Calculated properties

compound & symmetry & system & functional & remark & result & experiment \\
\hline
AlGa$_3$P$_4$ & P3m1, trigonal & +5.4% shear strain between [0001] and [1-100] & HSE06 hybrid DFT & without LO-TO splitting & highest Γ-point phonon frequency 453 1/cm & - \\
K$_2$GeCl$_6$ & I4/m, tetragonal & +4.5% shear strain between [100] and [001] & evGW@r²SCAN & - & calculated E$_g$^dir 5.710 eV & - \\
ScNbFe$_4$ & F$\bar{4}$3m, cubic & - & PET-OMat-S (machine-learned potential) & - & K$_0$ 139 GPa & - \\
AlB$_2$ & P6/mmm, hexagonal & - & r2SCAN meta-GGA & - & ρ$_{0λ}$ along c 6.753 10⁻¹⁶ Ω m² & - \\
Be$_2$SnSiP$_4$ & I$\bar{4}$, tetragonal & - & PBE0 & - & calculated E$_g$^dir 2.564 eV & - \\
SrPdAg4 & P-6m2 & -3% biaxial strain in the (10-10) plane & PET-OMAD-S (machine-learned potential) & without LO-TO splitting & highest Γ-point phonon frequency 232 1/cm & - \\
LiGaO$_2$ & I$\bar{4}$2d, tetragonal & - & r²SCAN+D3(BJ) & - & lowest optical-branch frequency at the BZ center (negative for an imaginary mode) 211.1 1/cm; ⟨ε$_∞$⟩ 3.133; n$_{avg}$ (long-wavelength limit, mean over directions) 1.770; Δn (n$_e$ − n$_o$) 0.044 & LiGaO2 (Pna21): electronic permittivity = 2.9 (along b, spectroscopic ellipsometry), refractive index = 1.7311 (single crystal, at 620 nm, least principal value) \\
Sr$_2$RuGa & R3m, rhombohedral & - & r2SCAN meta-GGA & - & ρ$_{0λ}$ along c 19.72 10⁻¹⁶ Ω m² & - \\
kesterite Cu$_2$ZnSnSe$_4$ & I$\bar{4}$, tetragonal & -0.5% biaxial strain in the (100) plane & GGA-PBEsol & - & volume per atom 23 Å³ per atom & unstrained Cu2ZnSnSe4 (I-42m): volume = 22.93 Å³/atom (diffraction) \\
Sr$_2$LaBiO$_6$ & R$\bar{3}$, rhombohedral & - & HISS & without LO-TO splitting & highest Γ-point phonon frequency 693 1/cm & - \\
CoIr2 & P-3m1 & - & r2SCAN meta-GGA & - & near-Fermi-level density of states (DOS, window half-width ≈ 0.4 eV) 1.033 states/eV per atom; spin polarisation near the Fermi level -16.75 %; max. Γ phonon freq. (computed cell) 275.9 1/cm; max. atomic spin moment m$_s$ 1.902 μB & - \\
Hf$_2$Zr$_2$S$_3$Se$_5$ & P3m1, trigonal & +1.5% biaxial strain in the (0001) plane & HSE06+D3(BJ) & - & calculated band gap E$_g$ 1.0 eV & - \\
TiNbTaN$_3$ & Cm, monoclinic & - & GGA-PBEsol & - & D$_{calc}$ 9.802 g/cm³; mean nearest-neighbour distance 2.172 Å; unit-cell parameter a 7.539 Å; lattice parameter b 2.913 Å; cell length c 5.759 Å; β (conventional cell) 103.0 degrees & - \\
Mg$_2$CdZn$_2$Se$_5$ & R3m, rhombohedral & +1% biaxial strain in the (0001) plane & PET-OMat-S (machine-learned potential) & - & energy difference ΔE with respect to the unstrained lattice 1.450 meV atom⁻¹; mean in-plane stress σ$_∥$ (positive = tensile) 0.883 GPa & - \\
Al$_2$SiSe & I$\bar{4}$2d, tetragonal & - & GGA-PBEsol & doubtful & static relative permittivity 13 & - \\
Ba$_2$Y$_2$Ag$_2$SeS$_5$ & Cm, monoclinic & - & GGA-PBEsol & - & calculated E$_g$^dir 0.935 eV & - \\
Fr$_2$AgBiBr$_2$Cl$_4$ & I4/mmm, tetragonal & - & r2SCAN meta-GGA & - & static relative permittivity 11 & - \\
AlPSe$_4$ & I$\bar{4}$, tetragonal & - & DFT-LDA & - & electron effective mass m* 0.49 m₀ & - \\
NbTiSb & P4/nmm & - & GGA-PBEsol & without LO-TO splitting & highest Γ-point phonon frequency 328 1/cm & - \\
PbCd$_2$ZnSe$_4$ & Pm, monoclinic & +2.4% biaxial strain in the (001) plane & HSE06 hybrid DFT & - & lowest optical-branch frequency at the BZ center (negative for an imaginary mode) 23.41 1/cm & - \\
RhPt$_2$Zn$_4$ & I4/mmm, tetragonal & - & PET-OMat-S (machine-learned potential) & doubtful: it relaxed to a cell whose proportions differ from the given one's by over 8% & Voigt–Reuss–Hill shear modulus 54.11 GPa; Hill-averaged Young's modulus 143.7 GPa; elastic constant C$_{11}$ 185.5 GPa; elastic constant C$_{12}$ 110.5 GPa; elastic constant C$_{13}$ 122.0 GPa; elastic constant C$_{33}$ 171.2 GPa & - \\
CaPtN & P4/mmm, tetragonal & - & optB88-vdW & - & volume per atom 17 Å³ per atom & - \\
KNaLiAsS$_4$ & I$\bar{4}$, tetragonal & - & DFT-LDA & - & ΔH$_f$ -0.9 eV/atom & - \\
CaInCl$_3$ & Cmcm, orthorhombic & - & MACE-MPA-0 (machine-learned potential) & - & ΔH$_f$ -1.9 eV/atom & - \\